F7 Mn1 Na2 Tl1 (space group No. 46)
functional: PBE+U
unit-cell parameter a: 11.06 Å
length of lattice vector b: 7.835 Å
c: 7.823 Å

Ag1 Te1 (space group No. 62), -2.4% biaxial strain in the (001) plane
functional: DFT-PBE
unit-cell parameter a: 19.62 Å
length of lattice vector b: 8.780 Å
c: 4.994 Å
crystallographic density D_x: 7.272 g/cc
mean distance to the closest neighbouring atom: 2.809 Å
shortest Te–X distance (X in the first shell): 2.784 Å
experiment: Ag1 Te1 (Pnma): a = 20.1, b = 8.882, c = 4.614 Å (diffraction, on the paper's own axes); unstrained Ag1 Te1 (empressite, Pnma): density = 7.51 g/cm³ (natural massive mineral)

perovskite-type RbNbO3 (space group Amm2), -1.2% uniaxial strain along [001]
functional: DFT-PBEsol
unit-cell parameter a: 3.997 Å
length of lattice vector b: 5.790 Å
c: 5.751 Å
crystallographic density D_x: 5.648 g/cc
longest O bond length in the first coordination shell: 2.009 Å
mean lateral strain ε_lat: 0.133 %
experiment: RbNbO3 (orthorhombic perovskite, Amm2): a = 3.994, b = 5.822, c = 5.865 Å (single crystal, 293 K, single-crystal XRD, on the paper's own axes)

O5 V1 W1 (space group No. 107)
functional: DFT-PBEsol
unit-cell parameter a: 5.087 Å
c: 8.924 Å
crystallographic density D_x: 4.526 g/cc
mean distance to the closest neighbouring atom: 1.813 Å
shortest V–X distance (X in the first shell): 1.786 Å
longest V bond length in the first coordination shell: 1.825 Å

ordered Ge₀.₁₂₅Si₀.₈₇₅C (space group No. 156), +2% uniaxial strain along [0001]
functional: DFT-r2SCAN
unit-cell parameter a: 3.092 Å
c: 20.69 Å
crystallographic density D_x: 3.542 g/cc
mean distance to the closest neighbouring atom: 1.899 Å
shortest Ge–X distance (X in the first shell): 1.929 Å
longest Ge bond length in the first coordination shell: 2.026 Å

ordered PtNiGe₀.₅Si₁.₅ (space group No. 6)
functional: DFT-PBEsol
unit-cell parameter a: 5.321 Å
length of lattice vector b: 3.505 Å
c: 5.892 Å
crystallographic density D_x: 10.04 g/cc
mean distance to the closest neighbouring atom: 2.347 Å
β (conventional cell): 90.26 degrees

Tb2FeZn8 (space group P4/mmm)
functional: DFT-PBE
unit-cell parameter a: 4.259 Å
c: 11.34 Å

Th2S3-type titanium(III) oxide (space group No. 62)
functional: DFT-PBE
unit-cell parameter a: 7.878 Å
length of lattice vector b: 2.853 Å
c: 8.194 Å
crystallographic density D_x: 5.184 g/cc
mean distance to the closest neighbouring atom: 2.053 Å
shortest O–X distance (X in the first shell): 2.001 Å
experiment: a = 7.824, b = 2.85, c = 8.121 Å (powder, synchrotron X-ray diffraction, on the paper's own axes); Ti2O3 (α-Al2O3 type, R-3c): density = 4.578 g/cm³ (300 K, X-ray density)

As1 I1 W1 (space group No. 187), at 1 GPa
functional: PBE+D3(BJ)
unit-cell parameter a: 3.340 Å
c: 12.67 Å
crystallographic density D_x: 10.46 g/cc
mean distance to the closest neighbouring atom: 2.669 Å
shortest I–X distance (X in the first shell): 2.791 Å
longest I bond length in the first coordination shell: 2.791 Å

Ge1 Si4 Sn1 (space group No. 156)
functional: DFT-PBE
unit-cell parameter a: 4.037 Å
c: 9.916 Å
crystallographic density D_x: 3.603 g/cc
mean distance to the closest neighbouring atom: 2.425 Å
shortest Sn–X distance (X in the first shell): 2.535 Å
longest Sn bond length in the first coordination shell: 2.623 Å

Lu3 O7 V1 (space group No. 20)
functional: PBE+U
unit-cell parameter a: 7.385 Å
length of lattice vector b: 10.16 Å
c: 7.166 Å

calcium zirconate (space group No. 8), -2.4% biaxial strain in the (010) plane
functional: DFT-r2SCAN
unit-cell parameter a: 13.75 Å
length of lattice vector b: 3.428 Å
c: 8.252 Å
crystallographic density D_x: 4.674 g/cc
mean distance to the closest neighbouring atom: 2.084 Å
shortest Zr–X distance (X in the first shell): 1.935 Å
experiment: unstrained CaZrO3 (perovskite type, Pnma): density = 4.621 g/cm³ (X-ray cell volume)